Computed values

- face-centered cubic palladium: DFT (LDA) a 3.839 Å; vs experimental value: a = 3.89 Å (native mineral)
- calcite CaCO3 in R-3c: r²SCAN0 volume 12.1 Å³/atom; vs experimental value: volume = 12.25 Å³/atom (297 K, diffraction)
- thiospinel iron chromium sulfide: DFT-PBEsol volume 16.3 Å³/atom; vs experimental value: volume = 17.83 Å³/atom (diffraction)
- gadolinium silver germanide (GdAgGe) in P-62m, hexagonal: DFT-PBE spin moment of gadolinium 6.98 μB
- α-beryllium chloride: r²SCAN+rVV10 volume 21.7 Å³/atom; vs experimental value: volume = 22.58 Å³/atom (diffraction)
- α-manganese sesquioxide in Pbca, orthorhombic: PBE0 calculated smallest direct gap 3.04 eV; vs experimental value: Mn2O3 (ζ, perovskite, P-1): band gap = 0.45 eV (direct)
- Bi<sub>2</sub>Ba<sub>3</sub>TeO<sub>9</sub> in P-3c1, trigonal, at the r²SCAN equilibrium geometry: DD-RSH-CAM with spin-orbit coupling calculated smallest direct gap 3.04 eV
- monoclinic chlorate of potash, at the r²SCAN equilibrium geometry: diffusion Monte Carlo cohesive energy 2.78 eV per atom
- barium zinc pyrophosphate in P-1, triclinic: PBE0 calculated bandgap 7.21 eV
- AgI<sub>3</sub>O<sub>9</sub>Pd in P-1: vdW-DF3-opt2 calculated bandgap 1.53 eV
- Ru-Ga compound RuGa<sub>2</sub> in Fddd, orthorhombic: vdW-DF-cx formation enthalpy -0.41 eV per atom; vs experimental value: formation enthalpy = -123 kJ/mol (powder, high-temperature direct synthesis calorimetry)
- titanium silicocarbide in P6<sub>3</sub>/mmc, hexagonal: DFT-PBE longitudinal velocity of sound 9.09 km/s, shear-wave speed 5.58 km/s, Debye characteristic temperature 799 K; vs experimental value: longitudinal speed of sound = 9.14 km/s (polycrystal), transverse speed of sound = 5.67 km/s (polycrystal, resonant ultrasound spectroscopy), Debye temperature = 813 K (polycrystal, from elastic constants, resonant ultrasound spectroscopy)
- KYTe<sub>2</sub>O<sub>6</sub> in Pnma, orthorhombic: BEEF-vdW calculated bandgap 3.32 eV
- rock-salt YbS in Fm-3m: SCAN (remark: without LO-TO splitting) top zone-centre optical mode 232 cm-1; vs experimental value: zone-centre TO phonon = 203 cm⁻¹ (77 K, IR)
- titanite-type CaSi2O5 in C2/c: B3LYP aggregate shear modulus 85.7 GPa, polycrystalline Young's modulus E 221 GPa, aggregate Poisson's ratio 0.288, elastic stiffness constant C<sub>11</sub> 256 GPa, elastic stiffness constant C<sub>12</sub> 90.5 GPa, elastic stiffness constant C<sub>13</sub> 90.6 GPa
- rhenium boride (Re<sub>3</sub>B) in Cmcm, orthorhombic: optB88-vdW (remark: from a calculation that gave no moduli) elastic stiffness constant C<sub>11</sub> 574 GPa, elastic stiffness constant C<sub>12</sub> 260 GPa, elastic stiffness constant C<sub>13</sub> 259 GPa, elastic stiffness constant C<sub>33</sub> 526 GPa, elastic stiffness constant C<sub>44</sub> -64.0 GPa, elastic stiffness constant C<sub>66</sub> 223 GPa
- fluorite CdF2 in Fm-3m: revTPSS volume 13.3 Å³/atom; vs experimental value: volume = 13.03 Å³/atom (diffraction)
- neodymium nickel boride (Nd<sub>3</sub>Ni<sub>13</sub>B<sub>2</sub>) in P6/mmm, hexagonal: DFT (r2SCAN) volume 13.0 Å³/atom; vs experimental value: volume = 13.14 Å³/atom (diffraction)
- ZrGeTe<sub>4</sub> in Cmc2<sub>1</sub>, orthorhombic: vdW-DF2 calculated smallest direct gap 0.49 eV
- Ni-Ti-Al compound Ni<sub>2</sub>TiAl in Fm-3m, cubic: DFT (LDA) total magnetic moment per atom 0.00 μB/atom
- manganese phosphorus triselenide in R-3, rhombohedral: HSE06+D3 (remark: D3 may have made this false) calculated bandgap 2.40 eV; vs experimental value: band gap = 2.27 eV (rhombohedral van der Waals layered, optical absorption)
- Nb-Co compound NbCo<sub>3</sub> in P6<sub>3</sub>mc, hexagonal: PET-OMat (a learned potential that was trained on PBE), at its own relaxed structure and not DFT's volume 12.4 Å³/atom
- ScSI in Pmmn, orthorhombic, at the r2SCAN+rVV10 geometry: evGW0 calculated bandgap 3.74 eV
- Zr-Pd compound ZrPd in Cmcm, orthorhombic: r²SCAN+D3 a 3.338 Å, cell parameter along the b axis 10.359 Å, cell parameter along the c axis 4.329 Å